Calculated properties

monoclinic ordered HfS₀.₅Se₁.₅ (space group P2₁/m, monoclinic)
functional: HSE06+D3(BJ)
computed smallest direct gap: 1.443 eV
hole mass (harmonic mean over directions): 0.281 m_e
experiment: HfS0.5Se1.5 (alloy, P-3m1): band gap 1.35 eV (300 K, optical absorption edge)

cubic Rh₃Ni (111) (space group Pm3̄m, cubic), 10.7-Å-thick slab
functional: PBEsol+DMFT
largest lasting moment of a d shell in the paramagnet: 0.434 μB
largest instantaneous moment of a d shell: 1.315 μB
mass enhancement of the quasiparticles: 1.575

Mg3Zn3Ga2 (space group Cmcm), (110) surface, 7.7 Å film
functional: WC
computed band gap: 0.00 eV

monoclinic CsZnInP₂ (010) (space group C2/m, monoclinic), 8.3-Å-thick slab
functional: PET-OMat-S (machine-learned potential)
surface energy: 0.39 J/m2

tetragonal CsLiCdTe₂ (space group I4̄m2, tetragonal)
functional: PBEsol+D3
mean electron mass: 0.16 m_e

hexagonal CoNi₃ (space group P6̄m2, hexagonal), neutral Ni antisite on the Co site (Ni_Co), 36 atoms per supercell
functional: DFT-r2SCAN
mean outward shift of the defect site's first shell of neighbours: 0.001 Å
largest shift of a host atom: 0.003 Å

rhombohedral Ba₄Zn₂In (101̄1) (space group R3̄m, rhombohedral), 14.6-Å-thick slab
functional: PET-OMAD-S (machine-learned potential)
surface energy: 0.34 J/m2

Sc4Pt3Ga (space group R-3m), (11-20) surface, 11.6 Å film
functional: PET-OMat-S (machine-learned potential)
surface energy: 1.07 J/m2

rhombohedral La₃YNi₁₄ (space group R3m, rhombohedral)
functional: r²SCAN+rVV10
remark: doubtful: it includes the strain energy of another functional's geometry
energy of mixing from Y2Ni7 and La2Ni7 in the R-3m structure: 7.017 meV/atom

hexagonal Mg₃RuPd₂Sn₃ (space group P6̄2m, hexagonal), Ge replacing Sn (Ge_Sn), 1-in-9 replacement
functional: DFT-HSE06
substitution energy: 0.06 eV

cubic CaMgYZn (space group F4̄3m, cubic)
functional: SevenNet-l3i5 (machine-learned potential)
energy of formation: -0.16 eV/atom

SrNi₂Ga₂, (001) slab, ~9 Å thick, indexed on the ordered crystal's axes, outermost Ni replaced by Rh
functional: SG4
work function: 3.45 eV

Ca5Cu2Cd (space group Fmmm)
functional: DFT-r2SCAN
density of states within about 0.4 eV of the Fermi level: 0.654 states/eV per atom

monoclinic CaSb₂O₄ (space group C2/m, monoclinic), free-standing 2D crystal, number of layers: 1
functional: r²SCAN+D3(BJ)
ionization energy: 5.31 eV

cubic Ra₂LaOsO₆ (110) (space group Fm3̄m, cubic), 12.2-Å-thick slab
functional: DFT-HSE06
remark: not the ground state
largest spin moment on one atom: 1.669 μB

orthorhombic TlGaS₂ (space group I222, orthorhombic)
functional: DFT-r2SCAN
volume: 24.1 Å³/atom

Sc3Ru2Co (space group C2/m), Fe substituting for Ru, 1 in 8
functional: HSE12s
remark: doubtful: the cells may be in different spin or electronic states, so their differences needn't come from the stated change
density of states within about 0.4 eV of the Fermi level: 0.489 states/eV per atom
net spin moment of the cell: 5.626 μB

monoclinic Ba₄N₂FBr (space group C2/m, monoclinic)
functional: DFT-HSE06
computed band gap: 1.97 eV

tetragonal ScAsTe (100) (space group P4/nmm, tetragonal), 5.8-Å-thick slab
functional: DFT-HSE06
work function: 4.78 eV

GaN, (110) slab, approx. thickness 8 Å, Sc instead of the outermost Ga
functional: PBEsol+SOC
computed smallest direct gap: 0.626 eV

Cd2ZnS2Se (space group Cm), neutral Cd-on-Zn antisite (site 1 of 2), 24-atom cell
functional: DFT-HSE06
computed widest gap near the Fermi level: 1.890 eV
computed gap between filled and empty levels: 1.890 eV

monoclinic In₃Al₂N₃P₂ (space group Cm, monoclinic), neutral In vacancy (V_In) (site 3 of 3), 30 atoms per supercell
functional: mTASK
net spin moment of the cell: 1 μB
largest spin moment on one atom: 0.539 μB

hexagonal ordered W₀.₂₅Mo₀.₇₅Ru (space group P6̄m2, hexagonal)
functional: PET-OMAD-S (machine-learned potential)
volume: 14.3 Å³/atom

monoclinic InGa₄AlSb₆ (space group Cm, monoclinic), neutral Ga antisite on the Sb site (Ga_Sb) (site 3 of 4), 36 atoms per supercell
functional: DFT-HSE06
computed widest gap near the Fermi level: 0.513 eV
computed gap between filled and empty levels: 0.000 eV